First-principles data

Compound & Symmetry & Case & Functional & Remark & Result & measured \\
\hline
Mn₅Ta₄V & P4/mmm & - & WC & - & mean density of states in a window of roughly ±0.2 eV centred on EF 0.317 states/eV per atom & - \\
MgPd₄Pt₄ & I4/mmm & - & vdW-DF2 & - & mean density of states in a window of roughly ±0.2 eV centred on EF 1.167 states/eV per atom & - \\
Ba₂CoMoO₆ & Fm3̄m & - & r²SCAN & - & mean density of states in a window of roughly ±0.2 eV centred on EF 0.465 states/eV per atom; spin polarisation near the Fermi level -100 %; maximum site-projected spin moment 2.713 μ_B & ordered moment = 2 μB (for Co, 4 K, neutron diffraction) \\
Ni₂Si₂Zr & I4/mmm & -1% biaxial strain in the (100) plane & rMS-RPBEl & - & mean density of states in a window of roughly ±0.2 eV centred on EF 0.539 states/eV per atom & - \\
NaNi2Ga & P63/mmc & - & PBEsol+SOC & - & mean density of states in a window of roughly ±0.2 eV centred on EF 0.598 states/eV per atom & - \\
Sb₂SrTi & R3̄m & - & MS2 & - & mean density of states in a window of roughly ±0.2 eV centred on EF 0.313 states/eV per atom; mean Fermi speed 4.594 10⁵ m/s & - \\
B₂CrV & Amm2 & on the lattice of TiVB2 & r²SCAN & - & mean density of states in a window of roughly ±0.2 eV centred on EF 0.600 states/eV per atom; mean Fermi speed 3.150 10⁵ m/s & - \\
As₂CrMo & Pmc2₁ & at 12 GPa & HSE06 & - & mean density of states in a window of roughly ±0.2 eV centred on EF 0.370 states/eV per atom & - \\
gamma′-Ni3Al & Pm-3m & +2% biaxial strain in the (001) plane & LDA & - & mean density of states in a window of roughly ±0.2 eV centred on EF 1.105 states/eV per atom; mean Fermi speed 2.135 10⁵ m/s; spin polarisation near the Fermi level -19.08 %; maximum site-projected spin moment 0.159 μ_B & unstrained Ni3Al (cubic Cu3Au type (L1_2), Pm-3m): ordered moment = 0.075 μB (for Ni, magnetisation) \\
AlS₃Y₄ & I4/mmm & - & HSEsol & - & mean density of states in a window of roughly ±0.2 eV centred on EF 0.216 states/eV per atom; polycrystalline shear modulus in the Voigt-Reuss-Hill approximation 54.98 GPa; modulus of elasticity (Hill average) 135.6 GPa; elastic stiffness c11 209.2 GPa; elastic stiffness c12 24.29 GPa; elastic stiffness c13 21.19 GPa & - \\
CoNb₇ & Pm3̄ & - & N12-SX & - & mean density of states in a window of roughly ±0.2 eV centred on EF 0.694 states/eV per atom & - \\
Co₂Mo₃Rh₂Ta & Fmm2 & - & HSE12s & doubtful: the k-mesh, or the interpolation on it, may be too coarse & mean density of states in a window of roughly ±0.2 eV centred on EF 0.626 states/eV per atom & - \\
Al₆CaPt₂Sr & Amm2 & - & r2SCAN+rVV10 & - & mean density of states in a window of roughly ±0.2 eV centred on EF 0.393 states/eV per atom & - \\
MnNi₃S₄ & P4̄3m & - & r²SCAN & - & mean density of states in a window of roughly ±0.2 eV centred on EF 0.505 states/eV per atom; polycrystalline shear modulus in the Voigt-Reuss-Hill approximation 35.75 GPa; modulus of elasticity (Hill average) 92.62 GPa; elastic stiffness c11 147.2 GPa; elastic stiffness c12 39.57 GPa; elastic stiffness c44 27.04 GPa & - \\
Au₆GeIn₂ & C2/m & - & HSE06 & - & mean density of states in a window of roughly ±0.2 eV centred on EF 0.262 states/eV per atom & - \\
BNi₆Ti₂ & Fm3̄m & - & r²SCAN & - & mean density of states in a window of roughly ±0.2 eV centred on EF 1.351 states/eV per atom & - \\